BEEF-vdW predicts that LiAgGa2Te4 (I-42m) has a polycrystalline shear modulus in the Voigt-Reuss-Hill approximation of 14.27 GPa, a Hill Young's modulus EH of 37.22 GPa, an elastic stiffness constant C11 of 43.84 GPa, an elastic stiffness constant C12 of 27.70 GPa and an elastic stiffness constant C13 of 24.19 GPa.

HSE06 gives mercury(II) fluoride (Pnma) (uniaxial [100] strain of +3%) (remark: doubtful: two programs disagree under PBEsol) a lattice constant c of 7.215 Å and an avg. transverse strain εT of -2.710 %.

r2SCAN predicts that AcOH (R-3m) has a unit cell dimension a of 4.201 Å, a lattice constant c of 20.87 Å, a mass density of 7.622 g cm⁻³ and an average distance from each atom to its closest neighbor of 2.563 Å.

PBEsol predicts that Sn2In7 (P-31m) ((11-20) in-plane biaxial strain of +1.6%) has a mean atomic volume of 26.3 Å³ per atom.

PBEsol predicts that NdCuP2 (I-4m2) has a magnetic moment of 0.80 μB per atom.

rVV10 gives Ga5InTe3Se3 (Cm) (uniaxial [010] strain of -2%) a mean atomic volume of 29.1 Å³ per atom.

When unstrained Ag (Fm-3m) is measured, the volume is 17.06 Å³/atom (diffraction). r2SCAN+D4 gives Ag (Fm-3m) (+1.5% biaxial strain in the (110) plane) a mean atomic volume of 17.3 Å³ per atom.

r2SCAN predicts that Pb3SnSe2Te2 (Fmm2) has a mean bond length at the Sn site for 6-fold coordination of 3.198 Å.

PBEsol predicts that PoAlGaO4 (I-4m2) has a harmonic average of the effective mass of holes over crystal directions of 1.296 m_0, a polycrystalline shear modulus in the Voigt-Reuss-Hill approximation of 20.99 GPa, a Hill Young's modulus EH of 58.54 GPa and a Poisson's ratio (Hill) of 0.395.

PBEsol predicts that GaAuSeTe (Cc) has a lowest zone-center optical phonon frequency (negative if imaginary) of 12.28 cm-1.

PET-OMat-S (machine-learned potential) gives tantalum dioxide (P42/mnm) (in the unit cell of VO2) (remark: doubtful: it relaxed to a cell whose proportions differ from the given one's by over 8%) a lowest zone-center optical phonon frequency (negative if imaginary) of -152.8 cm-1.

PBEsol+DMFT predicts that AlGa2Ni2 (P-3m1) ((0001) in-plane biaxial strain of +1%) has a largest long-lived d-shell local moment in the paramagnetic state of 0.029 μ_B, a largest instantaneous d-shell moment m_inst of 0.957 μ_B and a quasiparticle mass enhancement of 1.130.